Calculated properties

| compound | symmetry | system | theory | remark | result | lab value |
|---|---|---|---|---|---|---|
| ScAlN$_2$ | Pm | Si$_{Al}$ center (site 3 of 4), substituted fraction x = 1/8 | HSE06 | - | calculated largest energy gap near the Fermi level 3.288 eV; calculated HOMO-LUMO energy gap ΔE$_{HL}$ 0.000 eV | - |
| AgNi2AsO6 | R3 | neutral As interstitial, 40-atom cell | HSE06 | doubtful: a label or description may not fit the structure that was computed | calculated largest energy gap near the Fermi level 1.841 eV; calculated HOMO-LUMO energy gap ΔE$_{HL}$ 1.841 eV | - |
| hexagonal Ga2S3 | P61 | I substituting for S (site 3 of 3), 1 in 18 | HSE06 | - | calculated largest energy gap near the Fermi level 2.000 eV; calculated HOMO-LUMO energy gap ΔE$_{HL}$ 0.000 eV | undoped Ga2S3 (Cc): band gap = 3.2 eV |
| LiH$_2$N | - | V$_{H}^{0}$ center in a sheet, calculated in a cell of 48 atoms | HSE06 | doubtful | calculated largest energy gap near the Fermi level 2.574 eV | - |
| Te$_4$O$_9$ | R$\bar{3}$ | Nb$_{Te}$ center (6-fold site), substituted fraction x = 1/8 | DD-r2SCANH | doubtful: a missing or small moment may come from starting with too little spin, or none | calculated largest energy gap near the Fermi level 3.654 eV; calculated HOMO-LUMO energy gap ΔE$_{HL}$ 0.000 eV; total magnetic moment per cell 0.000 μ_B; max. atomic spin moment m$_s$ 0.000 μ_B | - |
| MgTl$_2$ZnF$_6$ | Fm$\bar{3}$m | - | r2SCAN | - | calculated largest energy gap near the Fermi level 4.483 eV; calculated HOMO-LUMO energy gap ΔE$_{HL}$ 4.483 eV | - |
| SnGeSe$_2$ | Cm | - | HSE06 | - | calculated largest energy gap near the Fermi level 0.399 eV; calculated HOMO-LUMO energy gap ΔE$_{HL}$ 0.399 eV | - |
| InGa$_2$AlP$_4$ | Pmm2 | Ge$_{In}$ center, substituted fraction x = 1/4 | r2SCAN | - | calculated largest energy gap near the Fermi level 1.230 eV; calculated HOMO-LUMO energy gap ΔE$_{HL}$ 0.000 eV | - |
| Mg$_2$PN$_3$ | Cmc2$_1$ | In$_{Mg}$ center, substituted fraction x = 1/16 | GW (G0W0 from r2SCAN) | - | calculated largest energy gap near the Fermi level 2.516 eV; calculated HOMO-LUMO energy gap ΔE$_{HL}$ 1.395 eV | undoped Mg2PN3 (Cmc21): band gap = 5.0 eV (powder, diffuse reflectance) |
| AgGa$_2$S$_3$I | P1 | V$_{S}^{0}$ center (next to 3 Ga), calculated in a cell of 35 atoms | GW (G0W0 from r2SCAN) | - | calculated largest energy gap near the Fermi level 1.849 eV; calculated HOMO-LUMO energy gap ΔE$_{HL}$ 1.849 eV | - |
| Lu2Si2O7 | C2/m | S substituting for O (site 3 of 3), 1 in 28 | DD-r2SCANH | - | calculated largest energy gap near the Fermi level 6.985 eV; calculated HOMO-LUMO energy gap ΔE$_{HL}$ 6.985 eV | undoped Lu2Si2O7 (C2/m): optical gap = 7.15 eV (10 K, exciton peak in synchrotron VUV luminescence excitation) |
| CaWO4 | I41/a | Bi substituting for Ca, 12.5% Bi | r2SCAN | - | calculated largest energy gap near the Fermi level 3.894 eV; calculated HOMO-LUMO energy gap ΔE$_{HL}$ 0.000 eV | - |
| AlSiP$_3$ | Pnma | Sb$_{P}$ center (2-fold site), substituted fraction x = 1/24 | CAM-B3LYP | - | calculated largest energy gap near the Fermi level 3.225 eV; calculated HOMO-LUMO energy gap ΔE$_{HL}$ 3.225 eV | - |
| CuAsSe$_2$ | Pnma | Se$_{i}^{0}$ center, calculated in a cell of 32 atoms | HSEsol | - | calculated largest energy gap near the Fermi level 0.628 eV; calculated HOMO-LUMO energy gap ΔE$_{HL}$ 0.628 eV | - |
| SrPb$_2$Ti$_3$O$_9$ | Pm | Zr$_{Ti}$ center (site 2 of 3), substituted fraction x = 1/6 | mTASK | - | calculated largest energy gap near the Fermi level 3.294 eV; calculated HOMO-LUMO energy gap ΔE$_{HL}$ 3.294 eV | - |
| monoclinic Cs2IrF2Br4 | C2/m, #12 | substitutional Bi on the Ir site, substituted fraction x = 1/4 | r2SCAN+D3(BJ) | - | calculated largest energy gap near the Fermi level 1.329 eV; calculated HOMO-LUMO energy gap ΔE$_{HL}$ 0.000 eV | - |
| Ge3N4 | I41/amd | Fe substituting for Ge (4-fold site), 1 in 12 | HSE06 | - | calculated largest energy gap near the Fermi level 1.419 eV; calculated HOMO-LUMO energy gap ΔE$_{HL}$ 0.000 eV; total magnetic moment per cell 4 μ_B; max. atomic spin moment m$_s$ 3.768 μ_B | - |
| gamma-tellurium dioxide | - | - | ωB97X | - | calculated largest energy gap near the Fermi level 9.098 eV; calculated HOMO-LUMO energy gap ΔE$_{HL}$ 9.098 eV | TeO2 (amorphous): optical gap = 3.37 eV |
| barium thiosilicate | Ama2 | Al$_{Si}$ center, substituted fraction x = 1/4 | PBEsol | - | calculated largest energy gap near the Fermi level 2.994 eV; calculated HOMO-LUMO energy gap ΔE$_{HL}$ 0.000 eV | - |
| α-PbO2-type germania | Pbcn | Na$_{Ge}$ center, substituted fraction x = 1/16 | AM05 | - | calculated largest energy gap near the Fermi level 1.711 eV; calculated HOMO-LUMO energy gap ΔE$_{HL}$ 0.000 eV | undoped GeO2 (rutile, P42/mnm): band gap = 4.68 eV (10 K, optical absorption) |
| ZrTi$_3$O$_8$ | P$\bar{4}$m2 | - | DSH | - | calculated largest energy gap near the Fermi level 4.643 eV; calculated HOMO-LUMO energy gap ΔE$_{HL}$ 4.643 eV | - |
| Cu2Ga2S3Te | C2 | Sb substituting for S (site 1 of 2), 1 in 12 | HSE06 | - | calculated largest energy gap near the Fermi level 0.640 eV; calculated HOMO-LUMO energy gap ΔE$_{HL}$ 0.000 eV | - |
| NaSr$_2$RuO$_6$ | P2$_1$/c | Na$_{Sr}^{0}$ center, calculated in a cell of 40 atoms | HISS | doubtful | calculated largest energy gap near the Fermi level 1.388 eV | - |
| Mg$_2$Zn$_4$SeTe$_5$ | P3m1 | V$_{Te}^{0}$ center (site 4 of 5), calculated in a cell of 36 atoms | HSEsol | - | calculated largest energy gap near the Fermi level 1.760 eV; calculated HOMO-LUMO energy gap ΔE$_{HL}$ 1.760 eV | - |